Y2RuCo3 in R-3m, using the Sc2RuCo3 cell parameters by vdW-DF -> density of states within about 0.2 eV of the Fermi energy 1.110 states/eV per atom, spin polarization around the Fermi energy -24.90 %, highest spin magnetic moment among all atomic sites 0.491 μB
Tl3ClBr2 in Immm by r²SCAN (remark: without LO-TO splitting) -> highest optical phonon frequency at Γ 114 1/cm
AgHg2GaTe4 in I-42m by DFT-LDA -> incompressibility 50 GPa
Zr3CoNi2Si3 in P-62m by PET-OMat-S (machine-learned potential) -> elastic constant C44 98.21 GPa, Voigt-Reuss-Hill Poisson ratio ν_VRH 0.281, longitudinal wave speed c_L in a polycrystal 6.258 km/s, v_t (polycrystal) 3.452 km/s, Debye temperature from elastic constants 466.1 K
Mg2Hg2RhNi in C2 by GGA-PBEsol -> theoretical band-gap energy 0.00 eV
Rh4GaAl3 in P4/mmm by MACE-MPA-0 (machine-learned potential) -> elastic constant C44 108.3 GPa, Voigt-Reuss-Hill Poisson ratio ν_VRH 0.297, longitudinal wave speed c_L in a polycrystal 6.167 km/s, v_t (polycrystal) 3.311 km/s, Debye temperature from elastic constants 461.1 K
In2Ga2STeSe2 in Pm by rVV10 -> VRH shear modulus G 14.38 GPa, Young's modulus (Voigt–Reuss–Hill average) 36.32 GPa, highest zone-center phonon frequency of the computed cell 273.0 1/cm, enthalpy of mixing ΔH_mix from the Pm end members In2Ga2SSe3 and In2Ga2STe3 7.410 meV/atom, Voigt-Reuss-Hill Poisson ratio ν_VRH 0.263
TaAg2 in Cmcm by PET-OMat-S (machine-learned potential) -> VRH shear modulus G 34.95 GPa, Young's modulus (Voigt–Reuss–Hill average) 96.35 GPa, Voigt-Reuss-Hill Poisson ratio ν_VRH 0.379, longitudinal wave speed c_L in a polycrystal 3.787 km/s, v_t (polycrystal) 1.675 km/s, Debye temperature from elastic constants 216.2 K
half-Heusler lithium zinc arsenide, P = 6 GPa by B1WC -> theoretical lowest direct band-gap energy E_dir 2.010 eV; vs experiment: LiZnAs (F-43m) at ambient pressure: band gap 1.5 eV (direct)
MgZr3 in I4/mmm, (001)-plane biaxial strain: -1.5% by HSE (remark: without LO-TO splitting) -> highest optical phonon frequency at Γ 274 1/cm
Al4P3N in Pm-3m by DFT-LDA (remark: doubtful: the cell and its end members may not have kept one structure) -> enthalpy of mixing ΔH_mix from the Fm-3m end members AlN and AlP 398.1 meV/atom
AgIn2 in P6_3/mmc by GGA-PBEsol -> ρλ figure of merit for c-axis transport 14.44 10⁻¹⁶ Ω m²
Be2SnSiP4 in I-4 by r²SCAN -> directionally averaged hole effective mass (harmonic mean) 0.272 m₀
Li4ZrS4 in I-42m by HSE12s -> theoretical band-gap energy 3.95 eV
Ba2Sr2Zn in P4/mmm by PET-OMat-S (machine-learned potential) (remark: without LO-TO splitting) -> highest optical phonon frequency at Γ 139 1/cm
GdTlS2 in R-3m by GGA-PBEsol -> highest spin magnetic moment among all atomic sites 6.922 μB
In3Ga2Tl2P7 in R3m by PET-OMat-S (machine-learned potential) (remark: without LO-TO splitting) -> highest optical phonon frequency at Γ 343 1/cm
K6F4BrCl in C2/m by GGA-PBEsol -> mean electronic dielectric constant ε_∞ 2.200, n_∞ (orientational average) 1.483
beryllium oxide (BeO) in I4/m, (001)-plane biaxial strain: +3% by PET-MAD-S 1.6+D3(BJ) (machine-learned potential) -> average volume per atom 8.2 A^3/atom; vs experiment: unstrained BeO (P63mc): volume 6.90 Å³/atom (diffraction)
GeSn9 in R3m by GFN1-xTB (tight binding) -> average volume per atom 33.1 A^3/atom
BaRh2As in R-3m by optB88-vdW -> theoretical band-gap energy 0.00 eV
cubic gallium nitride, +1.5% [111] uniaxial strain by Stillinger-Weber (force field) -> strain energy 2.476 meV/atom, applied uniaxial stress (σ > 0 for tension) 4.633 GPa
Ca3Fe2PbO9 in P-3m1, using the Ba3Fe2PbO9 cell parameters by PET-OMat-S (machine-learned potential) (remark: without LO-TO splitting) -> highest optical phonon frequency at Γ 593 1/cm
pyrite-type SnN2 by GGA-PBEsol (remark: without LO-TO splitting) -> highest optical phonon frequency at Γ 899 1/cm